With PBE, we obtain for Ruddlesden-Popper Sr₃Cr₂O₇ (#139) a shear elastic modulus of 79.1 GPa and an E-modulus of 200 GPa.
In experiments on TiO2 (phase not stated), the shear modulus is 113 GPa (polycrystal, 298 K). In experiments on TiO2 (tetragonal), the Young's modulus is 283 GPa. With PBE, we obtain for fluorite TiO2 (Fm-3m) a shear elastic modulus of 82 GPa and an E-modulus of 223 GPa.
Calculations on ordered Ga₀.₅Al₀.₅BO₃ (#5) with r²SCAN yield a shear elastic modulus of 134 GPa and an E-modulus of 334 GPa.
In experiments on LiH (Fm-3m), the shear modulus is 35.6 GPa (powder, ultrasonic pulse-echo) and the Young's modulus is 77.6 GPa (powder, ultrasonic pulse-echo). Calculations on LiH (#220) with PBE yield a shear elastic modulus of 5.5 GPa and an E-modulus of 15 GPa.
With r²SCAN, we obtain for NbPt3 (Pmmn) a shear elastic modulus of 90 GPa and an E-modulus of 244 GPa.
With r²SCAN+rVV10, we obtain for LiBeN (R3m) a shear elastic modulus of 101 GPa and an E-modulus of 235 GPa.